MnBi in P6_3/mmc, ferromagnetic by PBE -> near-Fermi-level density of states (DOS, window half-width ≈ 0.4 eV) 0.524 states/eV per atom, spin polarization around the Fermi energy -8.11 %, largest single-site spin moment (m_max) 3.530 Bohr magnetons [experiment: MnBi (P63/mmc): ordered moment 4.18 μB (for Mn, 10 K, neutron powder diffraction)]
Na4Br3Cl in Pm-3m, 1 GPa by rev-vdW-DF2 -> volume per atom 24.2 Å^3/atom
AuInSn in Cm, under biaxial strain of +1% in the (001) plane by LDA -> lattice parameter along the a axis 15.51 Å, lattice parameter b 4.659 Å, c 6.464 Å, D_calc 10.18 g/cm³, mean nearest-neighbour (NN) spacing 2.815 Å, minimum first-shell distance around Au 2.796 Å
Ni5Au2 in C2/m, -2% biaxial strain in the (001) plane by PBE -> volume per atom 12.7 Å^3/atom
CdI2-type HfS2 by r2SCAN+rVV10 (remark: without LO-TO splitting) -> highest phonon wavenumber at q = 0 (without LO–TO splitting) 335 1/cm [experiment: highest zone-centre phonon 337.4 cm⁻¹ (1T, single crystal, 300 K, Raman scattering)]
In5ScN6 in Cm by GFN1-xTB (tight binding) -> volume per atom 14.5 Å^3/atom
Pb2Ti2P3F3 in Pmmm, under biaxial strain of -3% in the (001) plane by SevenNet-0 (machine-learned potential) -> volume per atom 16.9 Å^3/atom
Zr2TiGeO8 in Cm, under biaxial strain of -3.6% in the (010) plane by LDA (remark: doubtful) -> electron effective mass 4.27 m₀
In4SbP3 in P-43m, under biaxial strain of +2.4% in the (001) plane by PET-OMat-S (machine-learned potential) -> energy relative to the unstrained structure 7.195 meV per atom, mean in-plane stress σ_∥ (positive = tensile) 1.618 GPa
α-Ti in P6_3/mmc by PBE -> resistivity–mean free path product in the basal plane 12.75 10⁻¹⁶ Ω m², ρ_0λ along c 10.27 10⁻¹⁶ Ω m²
GeS2 in Ibam by r2SCAN+D3(BJ) -> volume per atom 25.8 Å^3/atom [experiment: GeS2 (I-42d): volume 22.88 Å³/atom (diffraction)]
LiTaO3 in Cmcm by r²SCAN -> enthalpy of formation -2.75 eV per atom [experiment: LiTaO3 (hexagonal, R3c): formation enthalpy -1419.2 kJ/mol (298 K)]
NaH2OCl in Cmcm by PBEsol -> computed E_g 5.09 eV
1T-PtSe2, under biaxial strain of -2% in the (0001) plane by PBE+D3(BJ) -> near-Fermi-level density of states (DOS, window half-width ≈ 0.2 eV) 0.242 states/eV per atom, energy relative to the unstrained structure 9.671 meV per atom, mean in-plane stress σ_∥ (positive = tensile) -3.927 GPa
LiCr3O8 in Pnnm by r²SCAN (remark: not the ground state) -> total magnetic moment per atom 0.25 μB per atom
Al3InN4 in Pm-3m by PBEsol -> computed E_g 1.86 eV
B2PSb in R3m, 8 GPa by r2SCAN+D3(BJ) -> computed lowest direct bandgap 1.986 eV
Ge4SSe2Te in Pm, +3.6% uniaxial strain along [100] by GW (G0W0@PBEsol) -> computed lowest direct bandgap 1.131 eV
ReO3-type WO3 by PBEsol -> volume per atom 13.8 Å^3/atom [experiment: WO3 (P21/c): volume 13.24 Å³/atom (diffraction)]
ThS in Fm-3m by r²SCAN (remark: without LO-TO splitting) -> highest phonon wavenumber at q = 0 (without LO–TO splitting) 275 1/cm
CaFe2Se4 in I4_1/amd by PBE -> enthalpy of formation -0.48 eV per atom
half-Heusler HfCoBi in F-43m by PBEsol -> lowest q = 0 optical phonon frequency ν_opt (minus sign if imaginary) 151.1 1/cm, ⟨ε_∞⟩ 19.76, long-wavelength index of refraction (isotropic average) 4.445, birefringence Δn (n_e − n_o) 0.000
Sc2InGaN4 in P3m1, in the Sc2InAlN4 lattice by PBEsol -> electron effective mass 0.21 m₀
NiFe in P-6m2, +4.5% [1-100]/[0001] shear strain by optB88-vdW -> computed E_g 0.00 eV
LuCrSn4 in Cmmm by PBE -> enthalpy of formation -0.12 eV per atom
FePtNi6 in P4/mmm, under biaxial strain of -4.5% in the (001) plane by PET-OMat-S (machine-learned potential) -> volume per atom 11.1 Å^3/atom
Tl2MnI6O18 in R-3 by PBE+U -> lattice parameter along the a axis 11.60 Å, c 11.66 Å
K2CuF4 in P2_1/c by r2SCAN+D3(BJ) -> largest single-site spin moment (m_max) 0.744 Bohr magnetons
YCu2In in Fm-3m, on the lattice of ScCu2In by PW91 -> computed E_g 0.00 eV
ZrTiTe4, 2D form, in-plane ε_xx = ε_yy = +2.4% by PBEsol (remark: doubtful; without LO-TO splitting) -> highest phonon wavenumber at q = 0 (without LO–TO splitting) 244 1/cm
beta-LiAl by PBE -> volume per atom 16.0 Å^3/atom
B2NSb in R3m by MACE-MPA-0 (machine-learned potential) (remark: doubtful: it relaxed to a cell whose proportions differ from the given one's by over 8%) -> volume per atom 11.2 Å^3/atom